optB88-vdW run on trigonal TaWMo2Se8 [P3m1, no. 156], -1% biaxial strain in the (0001) plane finished: calculated energy gap = 0.00 eV
DFT (r2SCAN) run on trigonal ordered In0.5Ga0.5P [P3m1, no. 156], +1.8% shear strain between [1-100] and [11-20] finished: calculated energy gap = 0.96 eV [experiment: unstrained In0.5Ga0.5P (alloy): band gap 1.99 eV (13 K, direct)]
DFT-PBEsol run on orthorhombic ordered PbSe0.5Te0.5 [Pmc21, no. 26], -1.5% biaxial strain in the (100) plane finished: mean atomic volume = 30.7 Å3/atom
WC run on tetragonal TlS [I4/mcm] (remark: doubtful: so small a gap may close between the k-points) finished: calculated energy gap = 0.03 eV [experiment: band gap 0.96 eV (single crystal, thermal gap from intrinsic conductivity normal to the cleavage plane)]
PBE+U run on orthorhombic KGdF4 [Pnma, no. 62] finished: unit-cell parameter a = 6.218 Å, b lattice parameter = 3.697 Å, unit cell dimension c = 15.69 Å
DFT-PBEsol run on rhombohedral Hf3Mo3Sn2 [R32, no. 155], +1.2% biaxial strain in the (11-20) plane finished: mean atomic volume = 18.5 Å3/atom
GW (G0W0 from PBE) run on trigonal AsGa3N4 [P3m1, no. 156] finished: calculated energy gap = 0.40 eV
DFT (r2SCAN) run on rhombohedral CsPt2Te3 [R-3m, no. 166] finished: mean atomic volume = 33.9 Å3/atom
DFT (r2SCAN) run on orthorhombic ordered Hf0.5Zr0.5N [Pmmn, no. 59], +2% biaxial strain in the (001) plane, other dimensions held finished: DOS within ~0.2 eV of E_F = 0.274 states/eV per atom, mean biaxial stress (tension positive) = 12.13 GPa
HSE06@PBE run on gallium nitride (GaN), isolated sheet finished: electron affinity (EA) = 2.65 eV
DFT (LDA) run on Mn2GaAl2Ge [P4mm] finished: net magnetic moment μ = 0.62 μB/atom
r²SCAN+D3(BJ) run on trigonal In2GaS4 [P3m1, no. 156] finished: DOS within ~0.2 eV of E_F = 0.413 states/eV per atom
DFT-PBEsol run on rhombohedral BaNiSe2 [R-3m, no. 166] finished: E_form = -0.80 eV atom⁻¹
DFT (r2SCAN) run on trigonal silicon carbide (SiC) [P3m1, no. 156] finished: Voigt–Reuss–Hill shear modulus = 184.4 GPa, E_Hill = 430.4 GPa, C11 = 517.6 GPa, C12 = 96.96 GPa, C13 = 36.97 GPa [experiment: SiC (phase not stated): shear modulus 187 GPa (ceramic), Young's modulus 410 GPa (ceramic, sintered)]
DFT-PBEsol run on tetragonal Ca2Fe2OS2F2 [I4/mmm, no. 139] (remark: doubtful) finished: net magnetic moment μ = 0.69 μB/atom
DFT-PBEsol run on cubic ruthenium diselenide (RuSe2) [Pa-3, no. 205] finished: mean atomic volume = 17.2 Å3/atom [experiment: volume 17.41 Å³/atom (diffraction)]
DFT-PBEsol run on tetragonal In3Ga2AlAs6 [P-4m2, no. 115] (remark: without LO-TO splitting) finished: highest Γ-point phonon frequency = 355 cm⁻¹
PBE+D3(BJ) run on WMo3S4Se4 [P3m1], +1.5% uniaxial strain along [11-20] finished: unit-cell parameter a = 3.216 Å, unit cell dimension c = 24.80 Å, calculated density = 6.786 g/cm^3, mean nearest-neighbor separation = 2.452 Å, minimum first-shell distance around Mo = 2.401 Å, distance from molybdenum to the furthest atom in its first coordination sphere = 2.530 Å
DFT (LDA) run on LiCdH2 [P4/mmm] finished: mean atomic volume = 11.0 Å3/atom
PET-OMAD-S (machine-learned potential) run on rhombohedral HfCu [R-3m, no. 166] finished: mean atomic volume = 17.1 Å3/atom
PET-OMat-S (machine-learned potential) run on rock-salt VN [Fm-3m] finished: polycrystalline longitudinal sound velocity = 8.842 km s⁻¹, isotropic aggregate V_S = 4.909 km s⁻¹, θ_D^el = 789.1 K [experiment: Debye temperature 420 K (calorimetric)]
DFT (r2SCAN) run on tetragonal Al2AsN [P4/mmm, no. 123], -1.5% uniaxial strain along [100] finished: mean atomic volume = 13.4 Å3/atom
DFT-PBEsol run on GeCrTe3, isolated sheet finished: electron affinity (EA) = 4.69 eV
DFT-PBEsol run on beta-silicon nitride [P63/m, no. 176], +1% uniaxial strain along [0001] (remark: without LO-TO splitting) finished: highest Γ-point phonon frequency = 1031 cm⁻¹ [experiment: unstrained Si3N4 (P63/m): highest zone-centre phonon 1047 cm⁻¹ (Raman)]